AlGaTe2 (space group P4/mmm), 1 + 1 superlattice by DFT-HSE06 => calculated bandgap 0.00 eV
Ba2CPNIBr (space group Cm, #8), 1 + 1 superlattice by evGW0@r²SCAN => calculated bandgap 4.51 eV
PbCaLi4P2H2 (space group Amm2, #38), 1 + 1 superlattice by DFT (LDA) => calculated bandgap 0.00 eV
Cu2GeSSe2 (space group Cmc21, #36) by DFT-HSE06 => calculated bandgap 1.01 eV
SnCr6Ge (space group P-3m1, #164), 2 + 2 superlattice by optB86b-vdW => calculated bandgap 0.00 eV
AgAuNiRhMg4 (space group P3m1, #156), 3 + 3 superlattice by DFT-PBEsol => calculated bandgap 0.00 eV
Y2SrSe2S2 (space group P2/m, #10), 1 + 1 superlattice by DFT-r2SCAN => calculated bandgap 1.95 eV
CdMgTeSe (space group Cm, #8), 4 + 4 superlattice by DFT-PBEsol => calculated bandgap 0.00 eV
Pd2Te (space group P63/mmc, #194) by DFT-HSE06 => calculated bandgap 0.00 eV
TaSi2 (space group Fddd) by DFT-r2SCAN => calculated bandgap 0.00 eV [observed: TaSi2 (P6422): band gap 0 eV (a metal, no gap)]
Cu2PdPtCo2 (space group P-4m2, #115) by BEEF-vdW => calculated bandgap 0.00 eV
SnCo2Mn (space group P4/mmm, #123) by vdW-DF2 => calculated bandgap 0.00 eV
PtGeTe (space group P213, #198) by GLLB-SC => calculated bandgap 0.18 eV
A15 Nb3Sb by sX-LDA => calculated bandgap 0.00 eV [observed: band gap 0 eV (a metal, no gap)]
In3P2As (space group I-4m2, #119) by GW (G₀W₀@r²SCAN) => calculated bandgap 0.98 eV
InCuSe2 (space group P-4m2, #115) by PBEsol+D3(BJ) => calculated bandgap 0.00 eV [observed: InCuSe2 (chalcopyrite, I-42d): band gap 1.0 eV (direct)]
CoCu2Ni2 (space group I4mm) by DFT-HSE06 => calculated bandgap 0.00 eV
TiHfS4 (space group P-3m1, #164), 2 + 2 superlattice by r²SCAN+D3(BJ) => calculated bandgap 0.49 eV
V5Ta (space group P-3m1, #164) by AM05 => calculated bandgap 0.00 eV
chalcopyrite CuBS2 by B3LYP => calculated bandgap 3.30 eV [observed: band gap 3.61 eV (powder, UV-Vis diffuse reflectance)]
Ga3P2As (space group I-4m2, #119) by r²SCAN0 => calculated bandgap 2.92 eV
PtSnSSe3 (space group Cm, #8) by HSE12s => calculated bandgap 1.17 eV
rock-salt HgS (space group Fm-3m, #225) by MS-B86bl => calculated bandgap 0.00 eV [observed: HgS (cinnabar (alpha), P3121): band gap 2.1 eV (direct)]
NbTaCSe2, freestanding sheet by HSE06+D3(BJ) => calculated bandgap 0.00 eV
Hg2CdMgSe4 (space group Pmm2, #25) by MN15 => calculated bandgap 1.89 eV
Cu2Zr8AsP (space group P4/m, #83), 2 + 2 superlattice by DFT-r2SCAN => calculated bandgap 0.00 eV
Sc3GeS2 (space group Immm) by DFT-HSE06 => calculated bandgap 0.00 eV
1T-VSeS (space group P3m1, #156), 1 + 1 superlattice by r²SCAN+D3(BJ) => calculated bandgap 0.00 eV
TiNi2SiGe (space group P4/mmm), 2 + 2 superlattice by DFT-PBEsol => calculated bandgap 0.00 eV
Zn2Rb2AsP (space group P-6m2, #187), 1 + 1 superlattice by DFT-HSE06 => calculated bandgap 1.08 eV
Al4RuOs (space group P21/c, #14), 2 + 2 superlattice by HSE12 => calculated bandgap 0.00 eV
Ga2Pt2Rh (space group Cmmm, #65) by DFT-PBEsol => calculated bandgap 0.00 eV